Crystal  Space group  Case  Theory  Calculated band gap [eV]  lab value
GaInPAs  Pmm2, No. 25  -  HSE  0.89  -
Lu2MgO4  I4/mmm, No. 139  -  GGA-PBEsol  3.17  -
ZnPbSSe  P4/mmm, No. 123  cell parameters taken from PbCdSSe  rSCAN  0.00  -
Ga4PAs3  R3m, No. 160  (0001) biaxial strain, ε = +1%  GGA-PBE  0.32  Ga4PAs3 (alloy, F-43m): band gap 1.72 eV (film, photoluminescence)